Calculated properties

- zinc-blende OZn: rSCAN volume per atom 12 Å³ per atom; vs expt.: OZn (P63mc): volume 11.90 Å³/atom (298 K, diffraction)
- hexagonal Na3P, (0001) plane strained biaxially by -1%: r2SCAN meta-GGA volume per atom 23 Å³ per atom; vs expt.: unstrained Na3P (P63/mmc): volume 23.32 Å³/atom (165 K, diffraction)